Crystal & Symmetry & Case & Functional & Remark & Result & observed \\
\hline
InBi₂ & P6/mmm & - & r2SCAN+D3(BJ) & - & bulk modulus 48 GPa & - \\
Nb3MoRu2 & P4/mmm & +1.5% uniaxial strain along [001] & revTPSS & - & energy relative to the unstrained cell 2.908 meV/atom; uniaxial stress, positive in tension 4.103 GPa & - \\
C₃H₁₂AlN & R3m & under an applied pressure of 3 GPa & HSE06+D3 & - & electron effective mass 1.67 electron masses & - \\
1T-titanium(IV) selenide & P3̄m1 & under a pressure of 4 GPa, starting symmetry P3̄c1 & r2SCAN+rVV10 & doubtful: it includes the strain energy of another functional's geometry & enthalpy relative to the R-3m structure -77.70 meV/atom & - \\
MgTi₃Ni₄ & R3̄m & - & PBEsol & - & bulk modulus 147 GPa & - \\
KCdCoF6 & Imma & - & PBE+U & - & largest spin moment on one atom 3.240 μB & - \\
Hg₂ZnSeTe₂ & P3m1 & under an applied pressure of 4 GPa & HSE06 & - & calculated smallest direct gap 0.253 eV & - \\
Co4Ga & I4/m & -3.6% biaxial strain in the (001) plane & LDA & - & calculated band gap 0.00 eV & - \\
Ti & Fm-3m & - & HSE06 & - & volume 17.3 Å³ per atom & Ti (P63/mmc): volume = 17.66 Å³/atom (diffraction) \\
Hf₅Se₄ & I4/m & - & r2SCAN & - & density of states within about 0.2 eV of the Fermi level 0.429 states/eV per atom; shear modulus (Hill average) 50.75 GPa; Young's modulus (Hill average) 129.1 GPa; elastic constant C11 135.2 GPa; elastic constant C12 61.35 GPa; elastic constant C13 73.88 GPa & - \\
Fe₂PtNiN & P4/mmm & under an applied pressure of 5 GPa & r2SCAN & - & volume 11.0 Å³ per atom & - \\
SrMg₃PbN₄ & Cm & uniaxial strain ε = +3% along [001] & PBEsol & doubtful & hole mass (harmonic mean over directions) 0.415 m_e & - \\